DFT-r2SCAN gives Pd13Rh2 (P-1, no. 2) a ρ of 11.81 g cm⁻³, an energy relative to the most stable decomposition products of 22 meV/atom, an E_coh of 4.25 eV/atom and a total density of states (TDOS) at EF of 0.97 per eV per atom. r2SCAN+rVV10 predicts that SiBr2F2 (C2/c) has a bulk modulus K of 8 GPa. DFT-r2SCAN predicts that BaZn2(AsO4)2 (P21/c) has a ρ of 4.36 g cm⁻³, an energy relative to the most stable decomposition products of -26 meV/atom and an E_coh of 4.46 eV/atom. DFT-r2SCAN predicts that the (31-1) surface plane of ZnCu4Ni3 (C2/m, no. 12) has a surface energy of 1.7 J/m^2. DFT-HSE06 gives AuK2Sb (Cmcm, no. 63) a calculated direct band gap of 1.59 eV and a calculated E_gap with SO coupling of 1.38 eV. r2SCAN (on a learned potential's structures, which DFT didn't relax again where its forces were small, with any size correction from that potential's own relaxations) gives In2Ca3O6 (Pmc21, no. 26) an Em (Cu_i, lowest-barrier path) of 1.396 eV. r2SCANh gives Al7Ga24BN32 (P1, no. 1) a V/N of 11 Å^3/atom. the study of doping limits (r2SCAN+rVV10, against HSE06's band edges) predicts that InMg2CuSe4 (I-42m, no. 121) has an EF − EV at the p-type doping limit of 0.68 eV and an n-type doping limit below the CBM of 0.28 eV. DFT-r2SCAN gives TiSnB2O6 (R-3, no. 148) a calculated band gap of 2.2 eV. r2SCAN+U gives the (100) surface plane of Fe2Ge3O8 (C2/m, no. 12) a H2O adsorption energy at a metal or metalloid cation site of -0.86 eV, a CO adsorption energy at a metal or metalloid cation site of -0.73 eV and a ΔΔE_ads(CO − H2O) at a metal/metalloid ion site of 0.13 eV. DFT-HSE06 gives W2BaO6 (Cmcm, no. 63) a ρ of 7.95 g cm⁻³ and an energy relative to the most stable decomposition products of 80 meV/atom. r2SCAN+rVV10 predicts that the (102) surface plane of Ru2ZrY (P4/mmm, no. 123) has a surface energy of 2.3 J/m^2. r2SCAN+rVV10 predicts that the (211) surface plane of Th2Ge (I4/mcm, no. 140) has a surface energy of 1.5 J/m^2. DFT-r2SCAN predicts that an interstitial nitrogen atom in Al9Eu5 (R-3m, no. 166) has an interstitial nitrogen binding energy of 1.65 eV, a ΔV on adding one N atom of -2.3 Å³ and a change in total cell magnetisation on addition of one nitrogen atom of 0.77 μB. DFT-HSE06 predicts that ZrNF (P21/m, no. 11) has a calculated direct band gap of 3.14 eV and a calculated E_gap with SO coupling of 3.01 eV. DFT-HSE06 gives ErSbO4 (P-1, no. 2) (remark: 4f levels left out) a calculated band gap of 4.3 eV. DFT-PBEsol predicts that Ni3Ti2Si (P63/mmc, no. 194) has a modulus of elasticity in shear of 110 GPa and an elastic modulus (E) of 279 GPa. r2SCANh predicts that Nb7Ga8SbO32 (Cm, no. 8) has a calculated E_gap with SO coupling of 4.79 eV, a ρ of 5.17 g cm⁻³ and an energy relative to the most stable decomposition products of 19 meV/atom. DFT-PBEsol predicts that Hf3Ge2 (P4/mbm, no. 127) has an enthalpy of formation of -0.8 eV/atom. r2SCAN+rVV10 gives Chevrel-phase Mo3S4 a magnetic moment of 0.0 μB/atom. r2SCAN+rVV10 gives Sc4AsS3 (I4/mmm) a magnetic moment of 0.0 μB/atom. G0W0 with spin-orbit coupling predicts that W7MoSe16 (P-6m2) has a calculated band gap of 1.3 eV. HSE06 with spin-orbit coupling predicts that Ruddlesden–Popper Sn2Ba3O7 has a calculated band gap of 3.5 eV. DFT-r2SCAN gives Tm2Cu2Hg (P4/mbm) a bulk modulus K of 86 GPa. DFT-r2SCAN predicts that Nd3WO9B (P63, no. 173) has a V/N of 13 Å^3/atom. r2SCAN+rVV10 gives BiZr4Te3 (Pmmn) a modulus of elasticity in shear of 36 GPa and an elastic modulus (E) of 87 GPa. DFT-PBEsol predicts that GaNi8As2 (Immm, no. 71) has a magnetic moment of 0.0 μB/atom. HSEsol predicts that CaSb2Te4 (R-3m, no. 166) has a calculated direct band gap of 0.77 eV, a calculated E_gap with SO coupling of 0.41 eV, a ρ of 5.91 g cm⁻³ and an energy relative to the most stable decomposition products of 43 meV/atom. r2SCAN+U gives Ni9O10 (P-1) a bulk modulus K of 189 GPa. r2SCAN+rVV10 predicts that Ca3MgTe4 (Cmmm) has a ρ of 4.44 g cm⁻³, an energy relative to the most stable decomposition products of 32 meV/atom and an E_coh of 3.97 eV/atom. DFT-r2SCAN gives Ga2Sr3O6 (R-3, no. 148) a ρ of 4.64 g cm⁻³, an energy relative to the most stable decomposition products of 45 meV/atom and an E_coh of 5.18 eV/atom. r2SCAN+rVV10 predicts that Pr3Si2S8Cl (C2/c, no. 15) has a V/N of 23 Å^3/atom. Experiment gives it a volume of 23.02 Å³/atom (diffraction).